## calcium titanium trioxide (CaTiO₃) [R3̄, No. 148], V(O)×
r2SCAN+U results
total magnetic moment change ΔM upon vacancy formation: 0.00 μ_B

## Fe₂Co₃Ge [P3̄m1, No. 164]
r2SCAN, from the Fermi surface results
average plasma frequency: 5.26 eV

## Sb7(AsF6)F34 [P-1], (1-10) surface
r2SCAN+rVV10 results
surface energy σ: 0.1 J/m^2

## K₂Pt₄As₂P [I4̄m2, No. 119]
DFT-r2SCAN results
bulk modulus K: 106 GPa

## GeTa₃Te₆ [Pnma, No. 62]
r2SCAN+rVV10 results
modulus of rigidity: 25 GPa
Young's modulus: 63 GPa

## NaAlTe₂ [I4/mcm, No. 140]
DD-r2SCANH with spin-orbit coupling results
DD-r²SCANH direct–fundamental gap difference Eg,dir − Eg: 0.11 eV

## FeSbO4 [Cmmm]
r2SCAN+U results
formation energy from the elements: -1.7 eV/atom

## scheelite lithium yttrium tetrafluoride
DFT-HSE06 results
theoretical minimum direct band gap: 10.29 eV
theoretical band gap with SOC: 10.28 eV
crystal density: 3.97 g/cm3
E_compound − E_competing phases: -31 meV per atom
measured: band gap = 10.3 eV (scheelite, single crystal), band gap = 10.0 eV (scheelite), density = 3.99 g/cm³ (scheelite, 300 K)

## Hg₈Zn₃NiSe₁₂ [P1, No. 1]
r2SCAN+rVV10 results
crystal density: 7.38 g/cm3
E_compound − E_competing phases: 43 meV per atom
E_coh: 2.38 eV/atom

## Ag₈Cd₃Zn₁₂Ga₈SnS₃₂ [P1, No. 1]
r2SCANh results
total magnetic moment per atom: 0.0 μ_B/atom

## FeCo₅Ga₂ [I4/mmm, No. 139]
DFT-r2SCAN results
remark: 76% if the elements aren't told apart
dominant facet family's share of the equilibrium crystal shape (ECS) area: 41 %

## BaMg(BO₃)F [P6̄, No. 174]
DFT-HSE06 results
theoretical minimum direct band gap: 6.87 eV
theoretical band gap with SOC: 5.96 eV
crystal density: 4.21 g/cm3
E_compound − E_competing phases: 0 meV per atom

## quadruple perovskite CaCu3Mn4O12 [Im-3], neutral O vacancy, O-rich
DFT-r2SCAN results
formation energy: 3.0 eV

## titanium aluminium carbide 312 (Ti₃AlC₂) [P6₃/mmc, No. 194]
r2SCAN+rVV10 results
bulk modulus K: 171 GPa
measured: bulk modulus = 165 GPa (295 K)

## TiCo₄Ga₃ [Im3̄m, No. 229], (110)-oriented surface
DFT-r2SCAN results
r²SCAN adsorption energy E_ads of molecularly adsorbed H₂O: -0.96 eV

## Mn₅Co₃ [Cmmm, No. 65]
r2SCAN+rVV10 results
formation energy from the elements: -0.2 eV/atom

## TiNiIr [P63/mmc]
DFT-r2SCAN results
total magnetic moment per atom: 0.0 μ_B/atom

## ThSi2-type YSi2 [I41/amd]
DFT-r2SCAN results
average energy of a set of vacancies: 0.09 eV

## Rb16CoFe15F48 [Fmmm]
r2SCAN+U results
modulus of rigidity: 32 GPa
Young's modulus: 84 GPa

## KHf₂Te₆ [Amm2, No. 38]
r2SCAN+rVV10 results
atomic volume: 31 Å3/atom

## rubidium tetracyanoborate (RbBC₄N₄) [I4₁/a, No. 88]
r2SCAN+rVV10 results
formation energy from the elements: 0.0 eV/atom

## Ba₃Mo₂O₉ [R3̄m, No. 166]
DFT-HSE06 results
total magnetic moment per atom: 0.0 μ_B/atom

## Bi₃GaNb₁₂O₃₆ [Cm, No. 8]
r2SCANh results
formation energy from the elements: -2.6 eV/atom

## BaTa₂V₂O₁₁ [R3̄m, No. 166]
DFT-HSE06 results
theoretical Eg: 4.2 eV
measured: band gap = 2.36 eV (powder, UV-vis diffuse reflectance)

## barium hexatitanate (BaTi₆O₁₃) [P1̄, No. 2], (111)-oriented surface
DFT-r2SCAN results
surface energy σ: 0.9 J/m^2

## oP10-chromium tetraboride
DFT-r2SCAN results
elongation of the equilibrium crystal shape: 1.19
ECS flatness: 1.22
dominant facet family's share of the equilibrium crystal shape (ECS) area: 48 %
Wulff-averaged surface energy: 2.96 J/m^2
formation energy of a 5 nm nanoparticle: -0.093 eV/atom
Wulff shape sphericity Ψ: 0.90

## Sc4AgIn3 [P4/mmm], (103) surface
DFT-r2SCAN results
surface energy σ: 1.2 J/m^2

## K₂SrV₄O₁₂ [P4/nbm, No. 125], Vac(V)×
r2SCAN+U results
total magnetic moment change ΔM upon vacancy formation: 1 μ_B

## BaPbCl₂F₂ [P4mm, No. 99]
DFT-HSE06 results
theoretical minimum direct band gap: 5.27 eV
theoretical band gap with SOC: 4.68 eV
crystal density: 5.68 g/cm3
E_compound − E_competing phases: 12 meV per atom

## BaPtSi₃ [I4mm, No. 107]
DFT-r2SCAN results
remark: −0.24 eV on another face
Ead of H using r²SCAN: -0.55 eV

## AgMg₂AlTe₄ [I4̄2m, No. 121], (102)-oriented surface
the study of adsorption in HSE06 (starting from r2SCAN+rVV10's structures) results
O adsorption energy (HSE06): 0.79 eV
ΔΔE_ads(O − S) from HSE06 hybrid DFT: 0.64 eV

## Al₄SnO₇ [Pmn2₁, No. 31]
DFT-HSE06 results
formation energy from the elements: -2.7 eV/atom